First-principles data

| Compound | Space group | Case | Method | Result | observed |
|---|---|---|---|---|---|
| K$_{4}$SiO$_{4}$ | P$\bar{4}$2$_{1}$c, no. 114 | - | r2SCAN | E$_{form}$ -2.2 eV per atom | - |
| Mg-doped GaAs (10^18.33 cm⁻³) grown at 900 °C with an anion share of 0.42 | - | - | VASP (PBEsol with hybrid band edges) | log₁₀ of the hole density in cm⁻³ 18.33; log₁₀ of the charge carried by compensating defects in e per cm³ 14.94; supersaturation of the dopant -0.267 eV | - |
| Tl2Cu2GeS4 | Pccm | - | HSE06+D3 | calculated band gap 1.1 eV | - |
| AgBiW2O8 | I-4 | - | r2SCAN | net magnetic moment μ 0.0 μB per atom | - |
| MoTe2, doped with 10^18.5 cm⁻³ Ta, grown at 475 °C with anion share 0.6 | - | - | VASP (PBEsol with hybrid band edges) | log₁₀ of the hole density in cm⁻³ 18.07; log10 concentration at the solubility limit (at./cm³) 20.41; supersaturation of the dopant -0.536 eV | - |
| Pd/Rh/Au(111) under −1% strain | - | - | RPBE | d-band centre position E$_{d}$ -1.87 eV | - |
| Ti5SbTe2 | I4/mcm | (001) surface | r2SCAN | surface formation energy 0.8 J/m^2 | - |
| RbFeO$_{2}$ | Fd$\bar{3}$m, no. 227 | - | r2SCAN+U | maximum on-site magnetic moment 3.62 Bohr magnetons; magnetisation μ$_{0M}$ 0.00 T; E(lowest non-FM order) − E(FM) -419 meV per magnetic atom | RbFeO2 (Pbca): ordered moment 3.925 μB (for Fe, neutron powder diffraction) |
| HO–Si–S–Si(O)(O)–OCH3 dimers at +0.5% strain | - | - | VASP (PBE, initial state) | O 1s core-level shift -0.46 eV; right-atom Si 2p BE shift 1.89 eV | - |
| Cs$_{2}$NaAgH$_{4}$ | I$\bar{4}$, no. 82 | - | r2SCAN | calculated band gap 3.1 eV | - |
| RbNdTe4 | P4/nbm | face: (0 0 1) | r2SCAN+rVV10 | weighted surface energy γ̄ (Wulff shape) 0.46 J/m^2; percentage area of the main crystallographic form in the equilibrium habit 27 %; particle flatness (Wulff model) 1.33; crystal elongation from the Wulff construction 1; degree of sphericity of the equilibrium crystal habit 0.95; 5 nm particle formation energy -1.015 eV per atom | - |
| Zr-FER (silica framework with 0 Ge) | - | - | r2SCAN-D4 | BE of CH$_{3}$CN 115 kJ/mol; mass density 1.86 g/cc; pore-limiting diameter (PLD) 4.1 Å | - |